- monolayer of In2Se3 based on the α-In2Se3 structure, at -2% biaxial strain, relaxed from a polar start, fourfold metal below and sixfold above: r2SCAN+rVV10 (remark: not checked against measurements; another form is lower than the polar one) lattice constant a 3.950 Å, separation of the two outermost atomic planes 6.85 Å, height of the middle anion above the metals' mean 0.398 Å, 2D electric polarization along the upward surface normal -12.31 pC/m, ΔV (vacuum above minus vacuum below) -1.391 V, mean in-plane 2D stress (positive if tensile) -2.27 N/m
- gaseous CH2Br2, name: dibromomethane: ωB97X-D3(BJ) vibrational zero-point energy 0.781 eV, lowest harmonic vibrational frequency 176 1/cm, harmonic wavenumber of the highest-frequency mode 3248 1/cm
- B at the Σ7 (321)[-111] symmetric tilt grain boundary in bcc Mo, 1.08 solute atoms per nm²: RPBE (remark: the same calculation in r2SCAN missed its lab check) E_seg at the most stable site (reference: most stable site in bulk Mo, negative = bound) -2.60 eV
- YCo2B2 [I4/mmm]: DFT (r2SCAN) length of lattice vector a 3.5314 Å, length of lattice vector c 9.4233 Å; vs measured: a = 3.561, c = 9.358 Å (powder, X-ray diffraction)